DFT results

AsSc₃SeTe₅ (Cm) was studied in PBE+D3(BJ), where its theoretical electronic band gap equals 0.00 eV. Within PBE, Sr₂Ta₂Ir₄Ga (C2/m) is found to have a theoretical electronic band gap of 0.00 eV. Within r2SCANh, InGa₅As₃P₃ (P3m1) is found to have a theoretical electronic band gap of 1.19 eV. In experiments on InAs (phase not stated), the band gap is 0.36 eV (typical value). Within PBE+D3(BJ), indium arsenide (Immm) is found to have a theoretical electronic band gap of 0.00 eV. potassium hexabromoselenate (Fm3̄m) (under biaxial strain of +1.5% in the (001) plane) was studied in HSE06@PBE, where its theoretical electronic band gap equals 2.42 eV. Within r2SCAN, V₁₂AlSn₃ (Pmmm) (under 5 GPa) is found to have a theoretical electronic band gap of 0.00 eV. Within r2SCAN+D3(BJ), AuO₂F₆ (P1̄) (under biaxial strain of +3% in the (001) plane) is found to have a theoretical electronic band gap of 0.00 eV. Within r2SCAN, WRuIr2O8 (Cmmm) (+1% biaxial strain in the (010) plane, other dimensions held) is found to have a theoretical electronic band gap of 0.00 eV. Within r2SCANh, SnZrO3 (Pm-3m) (started as Pm-3m) is found to have a theoretical electronic band gap of 2.70 eV. InGa3Al2N6 (P3m1) (-1.2% biaxial strain in the (0001) plane) was studied in HSE06@PBE, where its theoretical electronic band gap equals 1.92 eV. As measured, unstrained PbBr2 (Pnma) has an optical gap of 3.97 eV (8 K, polarized reflectance). Within GW (G0W0 from LDA), lead bromide (Cmce) ((001) plane strained biaxially by +1%, remaining dimensions unchanged) is found to have a theoretical electronic band gap of 3.78 eV. Within WC, Ca2ScNbO6 (P4/mmm) (on the lattice of Pb2ScNbO6) is found to have a theoretical electronic band gap of 1.40 eV. Within PBE0, WMoSe3Te (P3m1) (-1.5% uniaxial strain along [11-20]) is found to have a theoretical electronic band gap of 1.87 eV. Within HSE06@PBE, ordered Cd₀.₅Zn₀.₅S (R3m) (under biaxial strain of -1% in the (0001) plane) is found to have a theoretical electronic band gap of 2.23 eV. Within PBE, a sheet of InSbSeTe2 is found to have a theoretical electronic band gap of 0.33 eV. CaBe₂As₂ (P3̄m1) was studied in PBEsol, where its theoretical electronic band gap equals 0.58 eV. Within HSE06@PBE, In₄GaAlP₆ (Cm) (shear strain of +1.12% between the [001] and [010] directions) is found to have a theoretical electronic band gap of 1.77 eV. As measured, MgZnO2 (alloy, P63mc) has a band gap of 4.5 eV (film). MgZnO2 (R-3m) was studied in PBEsol, where its theoretical electronic band gap equals 2.55 eV. Hf₂CN (P4/mmm) (under biaxial strain of +3% in the (100) plane) was studied in optB88-vdW, where its theoretical electronic band gap equals 0.00 eV. Within rVV10, ordered WSe₀.₅Te₁.₅ (P6̄m2) (ordered P3m1 structure with 0% unlike-atom pairs) is found to have a theoretical electronic band gap of 0.29 eV. NaNCO (R3m) (+0.8% uniaxial strain along [0001]) was studied in PBE0, where its theoretical electronic band gap equals 6.60 eV. When In0.5Ga0.5N (alloy, wurtzite, P63mc) is measured, the band gap is 1.75 eV (film, 295 K, optical absorption). Within HSE06, ordered In₀.₅Ga₀.₅N (P3m1) is found to have a theoretical electronic band gap of 1.26 eV. ordered Ge₁.₅Si₁.₅N₄ (C2) was studied in HSE06@PBE, where its theoretical electronic band gap equals 4.69 eV. Within PBE, CoPtSi₂ (P2₁) (lattice fixed to that of CoNiSi₂) is found to have a theoretical electronic band gap of 0.00 eV. As measured, SnS (Pnma) has a band gap of 1.1 eV (orthorhombic, approximate). Within GW (G0W0 from PBE), α-SnS (Pnma) (remark: doubtful) is found to have a theoretical electronic band gap of 1.03 eV. In₃O₄Br (P4/mmm) (lattice fixed to that of In₃O₄Cl) was studied in PBEsol, where its theoretical electronic band gap equals 0.00 eV. Within HSE06@PBE, SnSi7 (P-43m) is found to have a theoretical electronic band gap of 0.71 eV. Within PBE+D3(BJ), In2AlAsSb2 (P3m1) (on the lattice of Ga2AlAsSb2) is found to have a theoretical electronic band gap of 0.00 eV. rhombohedral rubidium germanium iodide (R3m) (under biaxial strain of +3% in the (101̄0) plane) was studied in PBEsol+D3(BJ), where its theoretical electronic band gap equals 0.52 eV. Within MS2, Au₂Sb (P4/nmm) is found to have a theoretical electronic band gap of 0.00 eV. InGa₂AlO₆ (R3) (-1.5% [0001] uniaxial strain) was studied in HSE06@PBE, where its theoretical electronic band gap equals 4.41 eV. TlAuO (Cmme) was studied in PBEsol, where its theoretical electronic band gap equals 0.00 eV.